Within r2SCAN, CuGaSeTe [I212121] (+1.6% biaxial strain in the (100) plane) is found to have a cell volume per atom of 25 A^3/atom.
Within r2SCAN, NaIrS₂ [R3̄m] is found to have a cell volume per atom of 18 A^3/atom.
Within HSE06, Na2AcYS4 [P2/m] (at 6 GPa) is found to have a cell volume per atom of 22 A^3/atom.
Within PET-OMat-S (machine-learned potential), Ti₂V₂CN₃ [Cmmm] is found to have a cell volume per atom of 9 A^3/atom.
Within HISS+SOC, Ba3BeN2Se [P4/mmm] is found to have a cell volume per atom of 25 A^3/atom.
tungsten digermanide [I4/mmm] was studied in r2SCAN, where its cell volume per atom equals 15 A^3/atom.
Within PET-OMat-S (machine-learned potential), SrAu2Sn2 [P21/m] is found to have a cell volume per atom of 26 A^3/atom.
KCdSbBrCl₅ [P1] was studied in optB88-vdW (remark: doubtful: it relaxed to a cell whose proportions differ from the given one's by over 8%), where its cell volume per atom equals 31 A^3/atom.
titanium nitride bromide [R3̄m] was studied in r2SCAN+D3(BJ), where its cell volume per atom equals 16 A^3/atom. When TiNBr (Pmmn) is measured, the volume is 18.26 Å³/atom (diffraction).
ZrNi₂P₂ [I4/mmm] (+1% biaxial strain parallel to (100)) was studied in HSE06, where its cell volume per atom equals 13 A^3/atom.
HfNiBi [F4̄3m] (+1.5% biaxial strain parallel to (110)) was studied in r2SCAN, where its cell volume per atom equals 20 A^3/atom.
Within PBEsol, ordered Si₀.₅Ge₀.₂₅Sn₀.₂₅ [P3m1] (at 1.5 GPa) is found to have a cell volume per atom of 23 A^3/atom.
K₂TaRuO₆ [Fm3̄m] was studied in PBEsol (remark: not the ground state; doubtful: the cells may be in different spin or electronic states, so their differences needn't come from the stated change), where its cell volume per atom equals 12 A^3/atom.
BaPb₃Sb₂O [I4mm] was studied in PBEsol, where its cell volume per atom equals 29 A^3/atom.
KAg2SbSe4 [I-42m] was studied in r2SCAN, where its cell volume per atom equals 29 A^3/atom.
Mg₄Sc₄ZnCu [Cmmm] was studied in PBEsol (remark: doubtful: it relaxed to a cell whose proportions differ from the given one's by over 8%), where its cell volume per atom equals 21 A^3/atom.
Within MS0, ordered Cs₀.₅Rb₀.₅AlS₂ [C2] (-1% uniaxial strain parallel to [010]) is found to have a cell volume per atom of 31 A^3/atom.
Within r2SCAN, MoCu₂Al [P4/mmm] is found to have a cell volume per atom of 13 A^3/atom.
Within PET-MAD-S 1.6+D3(BJ) (machine-learned potential), ZnI2 [P-3m1] is found to have a cell volume per atom of 32 A^3/atom.
Within vdW-DF-cx, PdGeSe₄ [P2/m] is found to have a cell volume per atom of 22 A^3/atom.
ordered Cd₀.₇₅Zn₀.₂₅S₀.₇₅Se₀.₂₅ [R3m] was studied in PBEsol, where its cell volume per atom equals 24 A^3/atom.
Within r2SCAN, cupric selenite [P2₁/m] (remark: doubtful) is found to have a cell volume per atom of 11 A^3/atom. Experimentally, CuSeO3 (P-1) has a volume of 13.20 Å³/atom (diffraction).
Within AM05, Ta4Cr3 [P6/mmm] is found to have a cell volume per atom of 15 A^3/atom.
Within PET-OMat-S (machine-learned potential), ordered Ga₀.₅Al₀.₅P [R3m] is found to have a cell volume per atom of 21 A^3/atom.